{"compound": "GaHf2Sb3", "space_group": "P-4m2", "system": "pressure: 4.5 GPa", "method": "WC", "V/N [A^3/atom]": 20.8}
{"compound": "C15 NbCr2", "space_group": "Fd-3m", "system": "+0.5% biaxial strain in the (001) plane", "method": "HISS", "V/N [A^3/atom]": 13.3, "experiment": "unstrained NbCr2 (Fd-3m): volume = 14.13 Å³/atom (diffraction)"}
{"compound": "Ir4Ti3HfY2", "space_group": "C222", "system": "uniaxial strain ε = -1.6% along [100]", "method": "DFT-HSE06", "mean density of states in a window of roughly ±0.2 eV centred on EF [states/eV per atom]": 0.765, "elastic strain energy [meV per atom]": 2.664, "uniaxial stress σ (positive in tension) [GPa]": -2.498}
{"compound": "ordered PbSe0.2Te0.8", "space_group": "C2/m", "system": "biaxially strained by +3% in the (010) plane", "method": "DFT-r2SCAN", "elastic strain energy [meV per atom]": 14.81, "mean in-plane stress σ∥ (positive = tensile) [GPa]": 2.238}
{"compound": "Ga2ZnMgSr", "space_group": "I-4m2", "system": "biaxially strained by +1.5% in the (110) plane", "method": "DFT-PBEsol", "mean density of states in a window of roughly ±0.2 eV centred on EF [states/eV per atom]": 0.438, "elastic strain energy [meV per atom]": 2.937, "mean in-plane stress σ∥ (positive = tensile) [GPa]": 1.451}
{"compound": "PtTa", "space_group": "Pmma", "method": "DFT-PBEsol", "remark": "doubtful: the average over energy may be far from the value at the Fermi level itself, and can even change the other way", "mean density of states in a window of roughly ±0.2 eV centred on EF [states/eV per atom]": 0.799}
{"compound": "TaNb2Si6", "space_group": "C222", "method": "DFT-HSE06", "calculated E_gap [eV]": 0.00}
{"compound": "Sr2Cd4AlInSi2", "space_group": "C2", "method": "OFR2", "calculated E_gap [eV]": 0.00}
{"compound": "LiCa2PSe", "space_group": "P4/mmm", "system": "-4.5% biaxial strain in the (001) plane, other dimensions held", "method": "DFT-r2SCAN", "mean nearest-neighbour (NN) spacing [Å]": 2.611, "shortest Ca–neighbor distance in the first coordination shell [Å]": 2.585, "distance from Ca to its farthest first-shell neighbor [Å]": 2.585}
{"compound": "Co2RhAl3", "space_group": "P4/mmm", "method": "AM05", "V/N [A^3/atom]": 11.9}
{"compound": "RhAlF6", "space_group": "R-3", "method": "DFT-r2SCAN", "average ε∞": 2.688, "long-wavelength refractive index n∞ averaged over polarisation directions": 1.639, "refractive index difference ne − no": 0.035}
{"compound": "VNO", "space_group": "P21/c", "method": "DFT-PBEsol", "remark": "doubtful", "static dielectric constant ε0": 39.2}
{"compound": "NiIrYP2", "space_group": "I-4m2", "method": "DFT-PBEsol", "wavenumber of the lowest-lying optical phonon at the Brillouin zone centre (negative if imaginary) [cm^-1]": 56.12, "basal-plane resistivity due to electron-phonon scattering at 300 K [μΩ·cm]": 85.16, "c-axis resistivity due to electron-phonon scattering at 300 K [μΩ·cm]": 33.23, "total EPC strength λ": 0.937, "electron mean free path λ (300 K) [nm]": 3.112}
{"compound": "Bi3ScSe4Te2", "space_group": "Cm", "method": "MS0", "remark": "doubtful: it includes the strain energy of another functional's geometry", "formation enthalpy [eV/atom]": -0.59}
{"compound": "NaCl-type indium monoarsenide", "system": "under uniaxial strain of -4.5% in the [110] direction, other dimensions fixed", "method": "HISS", "mean density of states in a window of roughly ±0.2 eV centred on EF [states/eV per atom]": 0.412, "mean Fermi velocity ⟨vF⟩ [10⁵ m/s]": 9.078, "uniaxial stress σ (positive in tension) [GPa]": -6.637}
{"compound": "Ga3PAs2", "space_group": "Pmm2", "method": "N12", "V/N [A^3/atom]": 21.6}
{"compound": "Ga2Na6As3P", "space_group": "Cm", "system": "at the lattice parameters of Na6Al2As3P", "method": "DFT-HSE06", "calculated direct band gap [eV]": 1.508}
{"compound": "Ir6RuFe", "space_group": "Cmmm", "method": "DFT-HSE06", "remark": "not the ground state; doubtful", "V/N [A^3/atom]": 13.8}
{"compound": "CoFI", "space_group": "P21/m", "method": "DFT-r2SCAN", "total magnetic moment per atom [μB/atom]": 1.00}
{"compound": "In2ZnCu2Se5", "space_group": "Cm", "method": "DFT-r2SCAN", "wavenumber of the lowest-lying optical phonon at the Brillouin zone centre (negative if imaginary) [cm^-1]": 42.44}
{"compound": "NiZrB4", "space_group": "Cmmm", "method": "WC", "mean density of states in a window of roughly ±0.4 eV centred on EF [states/eV per atom]": 0.302}
{"compound": "Zn4CaSe4Te", "space_group": "Imm2", "method": "DFT-PBEsol", "remark": "without LO-TO splitting", "highest-frequency Γ mode without LO–TO splitting [cm^-1]": 273}
{"compound": "Zn2SeTe", "space_group": "P3m1", "method": "DFT-HSE06", "calculated E_gap [eV]": 1.49, "experiment": "ZnSe0.5Te0.5 (alloy, F-43m): band gap = 2.12 eV"}
{"compound": "LiCuSe", "space_group": "F-43m", "method": "DFT-r2SCAN", "hole eff. mass (directional harmonic avg.) [m_e]": 0.353}